Simulation summary

## D022-TiGa₃
PBE results
shear modulus: 73 GPa
Young's modulus: 177 GPa

## Li2CoTiO4 [P2/c]
r2SCAN+U results
energy of formation: -2.45 eV/atom

## orthorhombic Ba₄SnSbI [Imma]
HSE06 results
computed least direct gap: 0.43 eV

## tetragonal BaFe₂O₄ (barium monoferrite) [I4̄]
PBE results
largest atomic moment: 3.20 μB
magnetisation: 0.00 T
lead of parallel spins over the best other order: -653 meV per magnetic atom
experiment: BaFe2O4 (gamma, stuffed tridymite, orthorhombic Cmc2_1, Cmc21): ordered moment 3.74 μB (for Fe, 300 K, neutron powder diffraction)

## Zn2P2S6 [C2/m]
r2SCANh results
volume: 20.8 Å³/atom

## tetragonal CsMnF₄ [P4/mbm]
r2SCAN+U results
volume: 16.5 Å³/atom
experiment: CsMnF4 (P4/nmm): volume 16.66 Å³/atom (diffraction)

## rhombohedral KNa(NO₃)₂ [R3̄]
r²SCAN results
volume: 14.2 Å³/atom

## orthorhombic FeCrCl₄ [P2₁2₁2]
r2SCAN+U+rVV10 results
net moment: 0.00 μB/atom

## orthorhombic Rb₂Te₅ [Cmcm]
r2SCAN+rVV10 results
net moment: 0.00 μB/atom

## Hf5Rh4Au2Sn6 [Cm]
r²SCAN results
volume: 22.2 Å³/atom

## rutile-type rhodium dioxide
r²SCAN results
remark: the magnetic order is undecided
net moment: 0.24 μB/atom

## KNbSe3 [Pna21]
HSE06 results
computed least direct gap: 0.10 eV

## orthorhombic CaPt [Cmcm], ISPIN = 1
PBE results
density: 8.36 g/cm³
cohesive energy: 4.58 eV/atom
states at Fermi level: 0.18 per eV per atom

## cubic NaMn₃Nb₄O₁₂ [Im3̄]
r²SCAN results
largest atomic moment: 4.08 μB
magnetisation: 0.70 T
size of the spin polarisation at Fermi level: 18 %
lead of parallel spins over the best other order: 13 meV per magnetic atom

## orthorhombic RbYCdTe₃ [Cmcm]
r2SCAN+rVV10 results
energy of formation: -1.28 eV/atom

## LaAuOSe [Cmme]
r²SCAN results
net moment: 0.00 μB/atom

## hexagonal Cs₂Ni₂I₃Br₃ [P6₃/mmc]
r2SCAN+rVV10 results
net moment: 0.00 μB/atom

## orthorhombic Ag₂BaPbSe₄ [I222]
r²SCAN results
energy of formation: -0.77 eV/atom

## monoclinic CsBaTa₂S₆ [C2]
r²SCAN results
volume: 25.5 Å³/atom

## orthorhombic Sr₃Ga₂P₄ [Pnnm]
r²SCAN results
computed band gap: 0.81 eV

## trigonal NaLaNi₂O₆ [P3m1]
r²SCAN results
net moment: 0.00 μB/atom

## monoclinic MnCl₂·2H₂O [C2/m]
r2SCAN+U+rVV10 results
density: 2.36 g/cm³
energy above competing phases: -6 meV/atom
experiment: density 2.272 g/cm³ (pycnometry)

## orthorhombic Fe₄NiP [Cmmm]
r²SCAN results
density: 7.67 g/cm³
energy above competing phases: 128 meV/atom
cohesive energy: 4.55 eV/atom
states at Fermi level: 0.53 per eV per atom

## rhombohedral PrNdN₂ [R3̄m]
r2SCAN+rVV10 results
energy of formation: -1.62 eV/atom

## tetragonal CsN3 [I4/mcm]
r²SCAN results
energy given off on taking up O2: 3.68 eV per molecule
mass that the first step takes up as O2: 1.8 %

## cubic MgNiCuIn [F4̄3m]
r²SCAN results
net moment: 0.00 μB/atom

## monoclinic RbBeSb [C2/m]
r2SCAN+rVV10 results
shear modulus: 12 GPa
Young's modulus: 31 GPa

## BaPdTe [P63/mmc]
PBE results
energy of formation: -1.21 eV/atom

## monoclinic AlCrO₂(OH)₂ [Pm]
r2SCAN+U results
volume: 7.4 Å³/atom

## monoclinic SrCuCoF₇ [C2/c]
r²SCAN results
net moment: 0.00 μB/atom

## orthorhombic Zn₂CoSe₃·8H₂O [Pmn2₁]
r2SCAN+rVV10 results
remark: the magnetic order is undecided
net moment: 0.00 μB/atom

## monoclinic HfZr₂Se₄S₂ [C2/m]
r2SCAN+rVV10 results
volume: 24.6 Å³/atom